DyMn6Sn6 (P6/mmm): theory against experiment

Lattice constant a
- calculated, DFT (PBE): 5.451 Å
- measured: 5.529 Å

Lattice constant c
- calculated, DFT (PBE): 8.983 Å
- measured: 9.013 Å